Calculated properties

At the DFT-PBEsol level, tetragonal I2 Li4 Se2 Sr1 (P4/mmm, tetragonal) shows an E_form of -1.4 eV atom⁻¹.
At the DFT-r2SCAN level, monoclinic Hf1 Si4 Ti3 (P21/m, monoclinic) (P21/m site ordering, fraction of unlike pairs = 30%) shows a volume of 15 Å³ per atom.
According to DFT-r2SCAN, orthorhombic In2 N5 Sc2 Y1 (Imm2, orthorhombic) (remark: without LO-TO splitting) has an ω_max(Γ) of 612 cm⁻¹.
At the SevenNet-l3i5 (machine-learned potential) level, Re4Ag (I4/mmm) (remark: without LO-TO splitting) shows an ω_max(Γ) of 176 cm⁻¹.
According to r2SCAN+rVV10, tetragonal Cd1 F4 In2 (I4/mmm, tetragonal) has a computed band gap of 2.6 eV.
According to LAK, tetragonal In1 N4 Sc2 Y1 (I-4m2, tetragonal) has a hole effective mass (harmonic mean over directions) of 0.444 m_0.
According to DFT-PBEsol, monoclinic Ge1 Pb2 Si5 (Cm, monoclinic) has a volume of 24 Å³ per atom.
According to DFT-PBEsol, La4BiSb (Cmcm) (remark: doubtful: it includes the strain energy of another functional's geometry) has an E_form of -0.8 eV atom⁻¹.
According to rev-vdW-DF2, tetragonal Pb4 Se1 Sn1 Te4 (P4mm, tetragonal) has an E_form of -0.2 eV atom⁻¹.
At the DFT (LDA) level, ReO3-type tungstic oxide (remark: doubtful) shows a volume of 13 Å³ per atom. Experiment gives WO3 (P21/c) a volume of 13.24 Å³/atom (diffraction).
According to PBE0, rock-salt KCl (Fm-3m) has a computed band gap of 7.1 eV. When KCl (Fm-3m) is measured, the band gap is 8.6 eV (rocksalt, 80 K, direct, Γ15(3/2)-Γ1 interband threshold, optical absorption).
At the SevenNet-0 (machine-learned potential) level, a sheet of cadmium dichloride (in-plane strain: -0.8%, biaxial) shows a strain energy per atom of 0.649 meV atom⁻¹ and a mean in-plane 2D stress (positive = tensile) of -0.302 N/m.